DFT results

Crystal & Symmetry & System & Method & Remark & Result & observed \\
\hline
SrBiS$_{2}$Cl & C2/m & - & DFT (r2SCAN) & - & calculated minimum vertical band gap 2.337 eV & - \\
Lu4Se3S3 & Pmc21 & - & PET-OMat-S (machine-learned potential) & - & B$_{0}$ 68 GPa & - \\
WCoGe & P63mc & - & DFT-PBEsol & doubtful & phonon-limited basal-plane resistivity at room temperature 115.1 μΩ·cm; c-axis electron-phonon resistivity at room temperature 71.98 μΩ·cm; λ$_{e}$-ph 0.898; electron mean free path at room temperature 1.490 nm & - \\
CdZn$_{2}$SeTe$_{2}$ & Imm2 & - & PET-OMAD-S+D3(BJ) (machine-learned potential) & - & formation energy per atom -0.4 eV/atom & - \\
K$_{2}$CdSnS$_{4}$ & I$\bar{4}$ & - & hybrid DFT (HSE06) & - & calculated band gap 2.8 eV & K2CdSnS4 (monoclinic): band gap = 2.2 eV \\
CaGeIn4Se8 & R3m & on the lattice of CaGeIn4S8 & DFT (r2SCAN) & doubtful: a control may not isolate what it is meant to, or may not be quite as described & N(E) within ~0.4 eV of E$_{F}$ 0.135 states/eV per atom & - \\
ordered In$_{0.2}$Ga$_{0.8}$P$_{0.4}$As$_{0.6}$ & I$\bar{4}$m2 & - & DFT (r2SCAN) & - & B$_{0}$ 74 GPa & - \\
NbVW2 & P4/mmm & - & DFT (r2SCAN) & - & intrinsic resistivity at 300 K 7 μΩ·cm & - \\
ordered In$_{0.25}$Ga$_{0.25}$Al$_{0.5}$P$_{0.75}$Sb$_{0.25}$ & Cm & - & DFT-PBEsol & - & formation energy per atom -0.3 eV/atom & - \\
ordered HfTaSi$_{0.25}$Ge$_{0.75}$ & Amm2 & - & hybrid DFT (HSE06) & - & N(E) within ~0.4 eV of E$_{F}$ 0.352 states/eV per atom & - \\
ordered LaTlS$_{0.5}$Se$_{1.5}$ & P3m1 & - & DFT-PBEsol & - & θ$_{D}$ from elastic constants 181.3 K & - \\
InGaGe$_{2}$O$_{7}$ & Imma & - & hybrid DFT (HSE06) & - & volumetric mass density 6.698 g/cm³; mean nearest-neighbor separation 1.910 Å; lattice constant a 6.751 Å; unit-cell parameter b 6.751 Å; unit-cell parameter c 9.612 Å; mean interatomic distance between indium and its 2 nearest neighbouring atoms 2.189 Å & - \\
rock-salt CsBr & Fm-3m & - & PET-OMAD-S (machine-learned potential) & - & G$_{H}$ 5.51 GPa; modulus of elasticity (Hill average) 14.35 GPa; elastic constant C$_{11}$ 28.59 GPa; elastic constant C$_{12}$ 3.80 GPa; elastic constant C$_{44}$ 2.98 GPa; Γ-point frequency of the computational cell's topmost phonon branch 73.06 cm⁻¹ & CsBr (Pm-3m): shear modulus = 8.6 GPa; CsBr (cubic, Pm-3m): Young's modulus = 23 GPa (293 K, polycrystal average from single-crystal data) \\
CsRb2ReO4 & I-4 & - & DFT (r2SCAN) & - & static ε$_{r}$ 8 & - \\
Ni$_{3}$Sn & P6$_{3}$/mmc & (10$\bar{1}$0) in-plane biaxial strain of +1.6% & SevenNet-l3i5 (machine-learned potential) & - & lowest zone-center optical phonon frequency (negative if imaginary) 82.97 cm⁻¹ & - \\
Y$_{2}$RuZn & P4/mmm & - & OFR2 & - & N(E) within ~0.2 eV of E$_{F}$ 0.672 states/eV per atom & - \\
half-Heusler YNiBi & - & P = 8 GPa & hybrid DFT (HSE06) & - & calculated band gap 0.4 eV & - \\
ordered Pb$_{2}$CdSe$_{2.5}$Te$_{0.5}$ & P$\bar{3}$m1 & under biaxial strain of +1.5% in the (0001) plane, other dimensions fixed & hybrid DFT (HSE06) & - & calculated band gap 0.9 eV & - \\
CuNbO3 & C2/m & -2% biaxial strain in the (001) plane & r2SCANh & - & atomic volume 13 Å3/atom & unstrained CuNbO3 (C2/m): volume = 13.54 Å³/atom (diffraction) \\
ScMnFe$_{2}$Co$_{2}$ & Imm2 & - & LDA+SOC & - & N(E) within ~0.4 eV of E$_{F}$ 1.077 states/eV per atom; largest on-site spin moment 3.370 μ_B; maximum absolute m$_{orb}$ over all atomic sites 0.068 μ_B & - \\
Rb$_{2}$LiIrI$_{6}$ & P$\bar{3}$m1 & P = 2 GPa & hybrid DFT (HSE06) & - & volume strain ε$_{V}$ -14.42 % & - \\
LaY$_{3}$In$_{4}$S$_{12}$ & Pm & - & DFT (r2SCAN) & - & formation energy per atom -1.6 eV/atom & - \\
ScTiNO$_{2}$ & I2$_{1}$2$_{1}$2$_{1}$ & - & DFT (r2SCAN) & - & atomic volume 11 Å3/atom & - \\
CaIn2O4 & P21/m & - & DFT (r2SCAN) & - & average distance from the In site to its 6 nearest neighbors 2.186 Å & - \\
Cu$_{2}$IrZn & P4/mmm & - & SevenNet-0 (machine-learned potential) & - & elastic constant C$_{44}$ 66.55 GPa; Poisson's ratio (Voigt–Reuss–Hill average) 0.397; polycrystalline longitudinal sound velocity 4.121 km s⁻¹; speed of sound (shear waves, polycrystal) 1.706 km s⁻¹; θ$_{D}$ from elastic constants 244.3 K & - \\
cooperite (PtS) & - & applied [110]–[001] shear of +1.5% & DFT (r2SCAN) & - & mean nearest-neighbor separation 2.320 Å; distance from platinum to the closest atom in its first coordination shell 2.320 Å; largest Pt–ligand distance in the first coordination shell 2.323 Å & - \\
Ag$_{2}$ZnSiS$_{4}$ & Pc & ε_[001] = -2%, uniaxial & hybrid DFT (HSE06) & - & largest Ag–ligand distance in the first coordination shell 2.616 Å; average Poisson strain 0.697 % & - \\
ordered Ba$_{0.5}$Sr$_{0.25}$Ca$_{0.25}$ & Imm2 & - & hybrid DFT (HSE06) & - & atomic volume 58 Å3/atom & - \\
MnGaSn & I4mm & (001) in-plane biaxial strain of +1.5% & HISS & - & magnetic moment per atom 0.0 μB/atom & - \\
Ta2VN3 & Ima2 & - & HSE12s & - & N(E) within ~0.4 eV of E$_{F}$ 0.152 states/eV per atom & - \\
MnAlSi & Pnma & - & PET-OMat-S (machine-learned potential) & - & lowest zone-center optical phonon frequency (negative if imaginary) 168.8 cm⁻¹ & - \\
Pt$_{3}$S$_{8}$ & R$\bar{3}$ & - & r2SCAN-L & - & N(E) within ~0.4 eV of E$_{F}$ 0.489 states/eV per atom & - \\